When neutral Pd_Pb (6-fold site) in rhombohedral Pd3Pb2S2 in R-3m, rhombohedral (relative to the pure elements, supercell of 28 atoms) is calculated with GGA-PBE (remark: doubtful: it includes the strain energy of another functional's geometry), the defect formation energy is 1.22 eV. We ran rev-vdW-DF2 on Mg_Cd in monoclinic CdCl2 in C2/m, monoclinic (1/12 substitution) and found that its lattice constant a is 6.646 Å, its lattice constant b is 3.837 Å, its lattice constant c is 6.215 Å, its mean distance from the doped site to its 6 nearest neighbours is 2.533 Å and its change in volume per atom is -0.833 %. We ran HSE06 on the (010) surface of Al4PAs2Sb in Cm (6.1 Å film) (remark: doubtful: the step to a band edge, which was taken from another method's bands, may not hold here) and found that its calculated smallest direct gap is 0.781 eV. When orthorhombic TiNiSi2 in Pmmm, orthorhombic (+1.5% biaxial strain in the (010) plane, {110} in the parent tetragonal cell) is calculated with TPSS, the density of states within about 0.4 eV of the Fermi level is 0.511 states/eV per atom. We ran PBE+D3(BJ) on Bi_Se (site 2 of 3) in trigonal Nb2W2S5Se3 in P3m1, trigonal (1/9 substitution) and found that its density of states within about 0.4 eV of the Fermi level is 0.373 states/eV per atom. We ran PET-OMat-S (machine-learned potential) on tetragonal Se3S5 in I4/mmm, tetragonal and found that its volume is 19.3 Å³/atom. We ran LDA on the (001) surface plane of orthorhombic CoAs in Pnma, orthorhombic (film 11.7 angstroms in thickness) (remark: doubtful: it includes the strain energy of another functional's geometry) and found that its surface energy is 1.60 J/m2. We ran r²SCAN on As substituting for Te (6-fold site) in a sheet of Sb2SeTe2 (12.5% As) (remark: doubtful) and found that its work function is 5.50 eV. We ran PBE+D3(BJ) on monoclinic ordered Sn0.25Si0.75O2 in C2, monoclinic and found that its calculated band gap is 3.61 eV. When the (11-20) surface plane of rhombohedral HgSnCO in R3m, rhombohedral (film 3.6 angstroms in thickness) is calculated with r²SCANh, the electron affinity is 4.18 eV. When trigonal ZrSSe in P3m1, trigonal is calculated with r²SCAN+rVV10, the calculated smallest direct gap is 1.502 eV. We ran GGA-PBEsol on the (11-20) surface plane of trigonal ordered Mg0.5Zn0.5O in P3m1, trigonal (film 6.5 angstroms in thickness) and found that its ionization energy is 5.73 eV. When the (11-20) surface plane of trigonal Sr2CaF6 in P-3m1, trigonal (film 7.9 angstroms in thickness) is calculated with PBE+D3 (remark: doubtful: the pseudopotential, basis or grid may have caused an error), the calculated band gap is 6.14 eV. We ran GGA-PBE on the (001) surface plane of TiN (film 6.4 angstroms in thickness) and found that its density of states within about 0.2 eV of the Fermi level is 0.402 states/eV per atom. We ran GGA-PBE on Sr_La in tetragonal LaPd2Ge2 in I4/mmm, tetragonal (1/5 substitution) and found that its density of states within about 0.4 eV of the Fermi level is 0.603 states/eV per atom. When the (100) surface of KO3Cl in Pnma (6.9 Å film) is calculated with GGA-PBE, the mean distance to the nearest neighbour is 1.787 Å, the distance between the film's outermost nuclei is 5.191 Å and the shortest distance between two atoms is 1.505 Å. When the (101) surface plane of CuAl2-type FeSn2 (film 10.2 angstroms in thickness) is calculated with GGA-PBEsol (remark: not the ground state), the net moment is 0.57 μB/atom. When the (100) surface plane of tetragonal LaPd2Sb2 in P4/nmm, tetragonal (film 6.9 angstroms in thickness) is calculated with LDA, the work function is 4.33 eV. We ran GGA-PBE on cubic Pt3Bi2S2 in I213, cubic and found that its lattice constant a is 8.564 Å. Experiment gives Pt3Bi2S2 (I213) a = 8.411 Å (diffraction). When Cd2Zn8Te3S3Se4 in Pm is calculated with GGA-PBE (remark: doubtful: it includes the strain energy of another functional's geometry), the energy of mixing from CdZn4S3Se2 and CdZn4Te3Se2 in the Cm structure is 9.387 meV/atom. We ran GGA-PBEsol on the (100) surface of MnFeCo in Fmm2 (5.5 Å film) (remark: doubtful) and found that its surface energy is 2.73 J/m2. When neutral Vac_C (next to 5 Nb and 1 Ti) in tetragonal TiTaNb2C4 in P4mm, tetragonal (relative to the pure elements, supercell of 32 atoms) is calculated with r²SCAN, the defect formation energy is 0.71 eV. We ran LDA on tetragonal Mo6MnFeAl4 in I4mm, tetragonal and found that its density of states within about 0.4 eV of the Fermi level is 0.744 states/eV per atom, its spin polarisation near the Fermi level is 1.62 % and its largest spin moment on one atom is 0.693 μB. When a sheet of 2H-TaS2 (2-layer-thick film) is calculated with LDA, the density of states within about 0.2 eV of the Fermi level is 0.745 states/eV per atom.